{"compound": "Al6Si5", "space_group": "R-3c, no. 167", "method": "HSE06", "softest optical mode frequency at q = 0 (negative if unstable) [cm-1]": 76.84}
{"compound": "SnAu2Cu3", "space_group": "C2/m, no. 12", "system": "ε_biax = -3% in the (010) plane", "method": "r2SCAN-L", "mean atomic volume [Å3/atom]": 16}
{"compound": "VPbAsO6", "space_group": "P312, no. 149", "method": "r2SCAN+rVV10", "calculated direct band gap [eV]": 0.507}
{"compound": "TiNb3", "space_group": "Fm-3m", "method": "PET-OMAD-S (machine-learned potential)", "remark": "without LO-TO splitting", "maximum zone-center phonon frequency (no LO-TO splitting) [cm-1]": 223}
{"compound": "AlLiSiO4", "space_group": "I-4, no. 82", "method": "vdW-DF-cx", "remark": "doubtful", "harmonic average of the effective mass of holes over crystal directions [m_0]": 5.372}
{"compound": "Ni8MoCr", "space_group": "P4/m, no. 83", "method": "LDA", "mean atomic volume [Å3/atom]": 11}
{"compound": "ScPdCu2Ni2", "space_group": "Imm2", "method": "AM05", "calculated electronic band gap [eV]": 0.0}
{"compound": "CaCu4Cd", "space_group": "F-43m", "method": "r2SCAN", "density of states within about 0.2 eV of the Fermi energy [states/eV per atom]": 0.555}
{"compound": "Al2Ga2PSb3", "space_group": "Amm2, no. 38", "method": "r2SCAN", "remark": "without LO-TO splitting", "maximum zone-center phonon frequency (no LO-TO splitting) [cm-1]": 381}
{"compound": "BiAg2Ni3", "space_group": "P-6m2, no. 187", "method": "SevenNet-0 (machine-learned potential)", "remark": "without LO-TO splitting", "maximum zone-center phonon frequency (no LO-TO splitting) [cm-1]": 218}
{"compound": "Cd3MgSTe3", "space_group": "R3m", "method": "PET-OMAD-S (machine-learned potential)", "modulus of rigidity (Hill average) [GPa]": 13.04, "isotropic Young's modulus in the Voigt–Reuss–Hill (VRH) scheme [GPa]": 35.41, "elastic stiffness coefficient c11 [GPa]": 62.72, "elastic stiffness coefficient c12 [GPa]": 31.92, "elastic stiffness coefficient c13 [GPa]": 28.92, "elastic stiffness coefficient c33 [GPa]": 69.08}
{"compound": "Rh3Ca2As", "space_group": "R-3m, no. 166", "system": "ε_biax = +1% in the (0001) plane", "method": "HSE06", "softest optical mode frequency at q = 0 (negative if unstable) [cm-1]": 96.83}
{"compound": "Cd2Cs2SPo2", "space_group": "C2/m, no. 12", "system": "+3% strain along [001], no Poisson relaxation", "method": "HSE06", "calculated electronic band gap [eV]": 1.7}
{"compound": "Al4GaInPd4", "space_group": "C2/m, no. 12", "system": "uniaxial strain ε = -1% along [001]", "method": "HISS", "density of states within about 0.2 eV of the Fermi energy [states/eV per atom]": 0.203, "E_strained − E_unstrained [meV per atom]": 0.837, "uniaxial stress (tension positive) [GPa]": -1.597}
{"compound": "fct PtFe", "system": "uniaxial strain ε = +1% along [100]", "method": "PBEsol", "total magnetic moment per atom [μB per atom]": 1.6, "experiment": "unstrained PtFe (P4/mmm): net moment = 1.7 μB/atom"}
{"compound": "CuKH2", "space_group": "I-42d, no. 122", "method": "r2SCAN", "remark": "without LO-TO splitting", "maximum zone-center phonon frequency (no LO-TO splitting) [cm-1]": 1713}
{"compound": "CdCs2O2", "space_group": "I4/mmm, no. 139", "method": "PBEsol", "remark": "doubtful", "harmonic average of the effective mass of holes over crystal directions [m_0]": 1.725}
{"compound": "half-Heusler PtHfGe", "space_group": "F-43m, no. 216", "method": "r2SCAN", "formation energy per atom [eV/atom]": -1.1}
{"compound": "CuZnTiHf", "space_group": "P4mm, no. 99", "system": "constrained to the HfTiAuCu lattice", "method": "r2SCAN", "density of states within about 0.2 eV of the Fermi energy [states/eV per atom]": 0.354, "⟨v_F⟩ [10⁵ m/s]": 4.791, "unscreened plasma energy averaged over polarisation directions [eV]": 3.704, "intraband plasma frequency ω_p (E ∥ ab) [eV]": 4.327, "free-carrier plasma energy in the c direction [eV]": 1.930, "directionally averaged resistivity–mean free path product [10⁻¹⁶ Ω m²]": 18.97}
{"compound": "Ag5Nb", "space_group": "P4/mmm, no. 123", "method": "r2SCAN", "ρ_calc [g cm⁻³]": 10.13, "mean NN distance [angstrom]": 2.825, "lattice parameter a [angstrom]": 2.825, "c [angstrom]": 12.98, "mean Nb-site bond distance (CN = 12) [angstrom]": 2.929}
{"compound": "AlNi3", "space_group": "I4/mmm, no. 139", "method": "HSE06", "remark": "without LO-TO splitting", "maximum zone-center phonon frequency (no LO-TO splitting) [cm-1]": 333}
{"compound": "VMoSe2Te2", "space_group": "P3m1, no. 156", "method": "rVV10", "remark": "without LO-TO splitting", "maximum zone-center phonon frequency (no LO-TO splitting) [cm-1]": 310}
{"compound": "MoTa4VC6", "space_group": "P-3m1, no. 164", "method": "PET-OMAD-S (machine-learned potential)", "elastic stiffness coefficient c44 [GPa]": 207.5, "VRH Poisson's ratio": 0.276, "longitudinal sound speed in the polycrystalline material [km/s]": 6.439, "transverse wave speed c_T in a polycrystalline solid [km/s]": 3.579, "θ_D^el [K]": 542.7}
{"compound": "Pd2AuMg", "space_group": "P4/mmm, no. 123", "method": "HSE06", "mean atomic volume [Å3/atom]": 16}
{"compound": "Ga7P5As2", "space_group": "R3m, no. 160", "method": "r2SCAN", "ρ_calc [g cm⁻³]": 4.490, "mean NN distance [angstrom]": 2.374, "lattice parameter a [angstrom]": 3.898, "c [angstrom]": 66.84, "mean Ga-site bond distance (CN = 4) [angstrom]": 2.387}
{"compound": "GeSn9", "space_group": "R3m, no. 160", "system": "ε_biax = +1.5% in the (0001) plane", "method": "HSE06", "density of states within about 0.2 eV of the Fermi energy [states/eV per atom]": 0.043, "E_strained − E_unstrained [meV per atom]": 4.721, "mean in-plane stress (negative in compression) [GPa]": 1.451}
{"compound": "Li2GeSe2Te", "space_group": "Imm2, no. 44", "method": "PBEsol", "mean atomic volume [Å3/atom]": 25}
{"compound": "W4SiGe7", "space_group": "Imm2, no. 44", "method": "r2SCAN", "ρ_calc [g cm⁻³]": 11.85, "mean NN distance [angstrom]": 2.646, "lattice parameter a [angstrom]": 4.682, "b lattice parameter [angstrom]": 9.366, "c [angstrom]": 8.130, "average distance d_avg from Si to the 10 nearest atoms [angstrom]": 2.691}
{"compound": "MgCaCs2F6", "space_group": "Fm-3m, no. 225", "method": "MVS", "m_e* [m_0]": 0.43}
{"compound": "CsYIn2I4Br2", "space_group": "P1", "system": "-1% uniaxial strain along [001]", "method": "PBEsol", "E_strained − E_unstrained [meV per atom]": 0.068, "uniaxial stress (tension positive) [GPa]": -0.043}
{"compound": "CaFe2Si2", "space_group": "I4/mmm", "system": "-2% uniaxial strain along [100]", "method": "PBEsol+SOC", "total magnetic moment per atom [μB per atom]": 0.6}
{"compound": "LaRbO2", "space_group": "P63/mmc, no. 194", "system": "constrained to the KLaO2 lattice", "method": "HSE06", "calculated electronic band gap [eV]": 5.0}